Calculated properties

[DFT-r2SCAN] CuPt-ordered InAlP2 (R3m), (11-20) surface, 10.1 Å film: calculated smallest direct gap = 1.740 eV [measured: In0.5Al0.5P (zincblende random alloy, F-43m): smallest direct gap 2.6 eV (film, low-temperature optical absorption)]
[DFT-PBEsol] Zn4AuY (P6/mmm): density of states within about 0.2 eV of the Fermi level = 0.391 states/eV per atom
[MACE-MPA-0 (machine-learned potential)] W2MoO9 (P-3m1) (remark: doubtful: the cell and its end members may not have kept one structure): energy of mixing from WO3 and MoO3 in the Pm-3m structure = 0.109 meV/atom
[DFT-PBE] Ga3CaSi(100) surface (I4mm), 6.8 Å film: surface energy = 0.51 J/m2